DFT results

| Formula | Space group | Case | Functional | Remark | Result | observed |
|---|---|---|---|---|---|---|
| FeSi-type PtAl | - | antimony-for-platinum substitution, 1 in every 16 substituted | DFT (PBEsol) | - | DOS near EF (about ±0.4 eV) 0.243 states/eV per atom | - |
| Ca2MgS3 | Immm | (001) surface, 11.6 Å film | r2SCAN meta-GGA | - | surface formation energy 0.99 J/m² | - |
| rhombohedral Sr2ScRuO6 | R-3, No. 148 | - | vdW-DF-C09 | not the ground state; doubtful: the moment doesn't fit the electron count, so bands are partly filled on this k-mesh | highest spin moment of any atom 1.673 Bohr magnetons | Sr2ScRuO6 (P21/c): ordered moment 1.97 μB (for Ru, 3 K, neutron powder diffraction) |
| rhombohedral CsNa2YBr6 | R3, No. 146 | - | DSH | - | computed maximum gap around the Fermi energy 7.241 eV; computed energy separation between the highest filled and lowest empty states 7.241 eV | - |
| tetragonal CaLaZn | I4mm, No. 107 | (1 0 0) slab, 9.0 Å thick film | r2SCAN meta-GGA | - | surface formation energy 0.92 J/m² | - |
| trigonal Pt2Ga2Al | P-3m1, No. 164 | silicon-for-gallium substitution, 1 in every 18 substituted | DFT (PBEsol) | - | DOS near EF (about ±0.4 eV) 0.200 states/eV per atom | - |
| monoclinic ordered In0.875Ga0.125Se0.75S0.25 | Pm, No. 6 | phosphorus-for-sulfur substitution (site 2 of 2), 1 in every 4 substituted | HSE06+D3(BJ) | - | substitution energy E_sub 2.41 eV | - |
| tetragonal SrMg4 | I4/m, No. 87 | (1 1 0) slab, 5.1 Å thick film | DFT (PBEsol) | - | surface formation energy 0.65 J/m² | - |
| VB2 | P-3m1 | F substituting for B, 1 in 36 | DFT-LDA | doubtful: it includes the strain energy of another functional's geometry | substitution energy E_sub 2.87 eV | - |
| rhombohedral ordered Mg0.4Zn0.6Se0.8Te0.2 | R3m, No. 160 | (11-20) slab, 8.2 Å thick film | r²SCAN+SOC | doubtful: it includes the strain energy of another functional's geometry | surface formation energy 0.35 J/m² | - |
| triclinic InGa6AsSb6 | P1, No. 1 | neutral vacancy on the gallium sublattice (site 3 of 6), 42-atom host supercell | DFT (PBEsol) | doubtful: the moment doesn't fit the electron count, so bands are partly filled on this k-mesh | M_tot per cell 0.710 Bohr magnetons; highest spin moment of any atom 0.078 Bohr magnetons | - |
| tetragonal TaSiTe | P4/nmm, No. 129 | 2D sheet, 2-layer-thick film | HSE06+D3(BJ) | - | DOS near EF (about ±0.2 eV) 0.328 states/eV per atom | - |